PET-MAD-S 1.6 (machine-learned potential) predicts that Ba$_4$Ag$_2$AsP in No. 10 has a volume of 38.7 Å³/atom.
HSE03 gives TiAgGa in Amm2 a volume of 16.4 Å³/atom.
vdW-DF3-opt2 gives Y2ScAlN4 in Pmmm a volume of 12.5 Å³/atom.
LDA predicts that L12 Ni$_3$Sn in No. 221 has a volume of 12.1 Å³/atom. In the lab, it shows a volume of 13.03 Å³/atom (diffraction).